Simulation summary

MgBr$_2$, ultrathin sheet / DFT (LDA) / ionization energy 7.4 eV
FePtPd$_2$ (F-43m, No. 216) / DFT-PBE / average DOS within approximately ±0.2 eV of the Fermi level 0.785 states/eV per atom / avg. Fermi velocity v$_F$ 2.995 10⁵ m/s / spin polarisation near the Fermi level -19.65 % / max. atomic spin moment m$_s$ 3.216 μB
Cu3Au-type PtCu$_3$ / SevenNet-l3i5 (machine-learned potential) / bulk elastic modulus 169 GPa
Ti$_3$Co$_3$GeSi$_2$ (P-62m, No. 189) / DFT-r2SCAN (remark: doubtful: it includes the strain energy of another functional's geometry) / E$_{form}$ -0.7 eV/atom
Ti5S8 (C2/m) / DFT-PBE / average DOS within approximately ±0.4 eV of the Fermi level 0.580 states/eV per atom
InGa$_2$P$_3$ (R3, No. 146), at 1.5 GPa / HSE06@PBE / calculated smallest direct gap 1.638 eV
Ru$_4$GeSi (P-6m2, No. 187) / DFT-PBE / E$_{form}$ 0.0 eV/atom
CsRbMgSe2 (P-4m2) / DFT (LDA) / directionally averaged hole effective mass (harmonic mean) 2.115 m₀ / polycrystalline shear modulus in the Voigt-Reuss-Hill approximation 10.91 GPa / VRH Young's modulus 28.93 GPa / single-crystal elastic constant C11 37.99 GPa / single-crystal elastic constant C12 25.83 GPa
In$_2$Ga$_2$SSe$_3$, ultrathin sheet, under an in-plane biaxial strain of +1.2% / DFT-PBEsol (remark: doubtful) / ionization energy 5.9 eV
Rb$_2$Cs$_2$Se$_3$S$_3$ (Cm, No. 8) / HSE06+D3(BJ) / calculated smallest direct gap 2.050 eV
TlCl (Cmcm, No. 63) / PET-MAD-S 1.6 (machine-learned potential) / E$_{form}$ -1.2 eV/atom; vs observed: TlCl (CsCl type, Pm-3m): formation enthalpy = -204 kJ/mol
ZrGe$_2$N$_4$ (R3m, No. 160) / PET-MAD-S 1.6 (machine-learned potential) / V/N 11 A^3/atom
Pd$_3$PtNiSi$_5$ (P4mm, No. 99) / DFT-PBE / average DOS within approximately ±0.2 eV of the Fermi level 0.375 states/eV per atom
Si$_3$C$_2$Ge (Cmc2$_1$, No. 36) / DFT-PBE / V/N 13 A^3/atom
HfSnO$_4$ (Cmmm, No. 65), +1.5% [010]/[001] shear strain / DFT-PBE (remark: without LO-TO splitting) / highest phonon wavenumber at q = 0 (without LO–TO splitting) 725 cm^-1
InBSb$_2$ (P-4m2, No. 115), ε_[001] = +3%, uniaxial / DFT-r2SCAN / mean transverse normal strain -0.915 %
fluorite-type AuGa$_2$ / DFT-r2SCAN / average DOS within approximately ±0.2 eV of the Fermi level 0.293 states/eV per atom / avg. Fermi velocity v$_F$ 11.62 10⁵ m/s
PdCu$_5$Sn$_2$ (Pmm2, No. 25) / DFT-PBE / V/N 15 A^3/atom
NaNbS$_2$ (P6$_3$/mmc, No. 194) / HSE06@PBE / calculated band-gap energy 1.0 eV
Mg$_4$SSe$_3$ (Cm, No. 8) / PBE+D3 (remark: doubtful: it includes the strain energy of another functional's geometry) / E$_{form}$ -1.3 eV/atom
hcp Ir (P6$_3$/mmc, No. 194), +2% biaxial strain in (0001), no Poisson relaxation / GFN1-xTB (tight binding) / ΔE vs. the undeformed cell 18.45 meV atom⁻¹ / average in-plane normal stress (+ tensile, − compressive) 8.305 GPa
CdZnO$_2$ (R3m, No. 160), +1% biaxial strain in (11-20), no Poisson relaxation / PBE+D4 / lowest optical phonon frequency at Γ (imaginary shown as negative) 58.87 cm^-1
2H-GaSb / DFT-PBE (remark: doubtful) / polycrystalline shear modulus in the Voigt-Reuss-Hill approximation 25.84 GPa / VRH Young's modulus 63.88 GPa / single-crystal elastic constant C11 73.78 GPa / single-crystal elastic constant C12 27.60 GPa / single-crystal elastic constant C13 14.55 GPa / single-crystal elastic constant C33 102.9 GPa; vs observed: GaSb (F-43m): shear modulus = 34.2 GPa (isotropic average of measured elastic constants); GaSb (sphalerite, F-43m): Young's modulus = 76 GPa
CuSbCl$_4$ (P2/m, No. 10) / DFT-PBE / calculated band-gap energy 0.8 eV
SnGeSiS$_6$ (Cc, No. 9), at 1 GPa / DFT-r2SCAN / calculated band-gap energy 2.0 eV
K$_3$Mo$_2$O$_7$I (P6$_3$/mmc, No. 194) / AM05 / calculated band-gap energy 2.7 eV
TiMn$_3$O$_6$ (R3, No. 146) / PET-OMat-S (machine-learned potential) / polycrystalline shear modulus in the Voigt-Reuss-Hill approximation 62.39 GPa / VRH Young's modulus 164.4 GPa / single-crystal elastic constant C11 269.1 GPa / single-crystal elastic constant C12 126.4 GPa / single-crystal elastic constant C13 93.38 GPa / single-crystal elastic constant C33 206.2 GPa
Mn2HgS3 (Imm2), no spin / DFT-PBE / average DOS within approximately ±0.4 eV of the Fermi level 0.841 states/eV per atom / energy referenced to the solution from a ferromagnetic initial guess 658.9 meV per Mn atom
HfZrSi$_2$O$_8$ (P2, No. 3) / DFT-PBEsol / m$_e$* 0.94 m₀
Zr2Nb3N5 (R-3m) / DFT-PBE (remark: doubtful) / average DOS within approximately ±0.2 eV of the Fermi level 0.466 states/eV per atom
Ru$_3$Pt (Pm-3m, No. 221) / DFT-r2SCAN / bulk elastic modulus 323 GPa
L10 NiFe (P4/mmm), +3% biaxial strain in the (110) plane, other dimensions held / DFT-PBEsol / calculated band-gap energy 0.0 eV